First-principles data

crystal  symmetry  functional  result  experiment
baria  P4/nmm  r²SCANh  theoretical least direct gap 4.95 eV; density 6.25 g/cm³  BaO (NaCl type, Fm-3m): smallest direct gap = 3.98 eV (single crystal, 2 K, direct gap at X point); BaO (rock salt, Fm-3m): density = 5.992 g/cm³ (298 K, X-ray density)
thorium iridium germanide (ThIr2Ge2)  I4/mmm  r2SCAN meta-GGA  bulk modulus 181 GPa  -
cobalt aluminum silicide (Co2AlSi2)  P3m1  r2SCAN meta-GGA  spin polarisation of the current, negative for the minority spin 0.0 %  -
Cl2 Hg5 O4  C2/m  r²SCAN+D4  volume 20.1 Å³ per atom  Cl2 Hg5 O4 (Ibam): volume = 18.49 Å³/atom (diffraction)
intermetallic Na14Bi5  I4/m  r2SCAN meta-GGA  density 4.18 g/cm³; energy above competing phases 21 meV/atom; cohesive energy 1.88 eV/atom; states at Fermi level 0.49 per eV per atom  -
barium ruthenium chloride (Ba2RuCl6)  Fm-3m  DFT (PBE)  density 4.30 g/cm³; energy above competing phases 127 meV/atom; cohesive energy 3.93 eV/atom  -
tungsten oxide (W3O8)  Cmmm  r2SCAN meta-GGA  shear modulus 143 GPa; Young's modulus 368 GPa  -
gadolinium tantalum germanide (GdTa2Ge2)  I4/mmm  r2SCAN meta-GGA  formation energy -0.58 eV per atom  -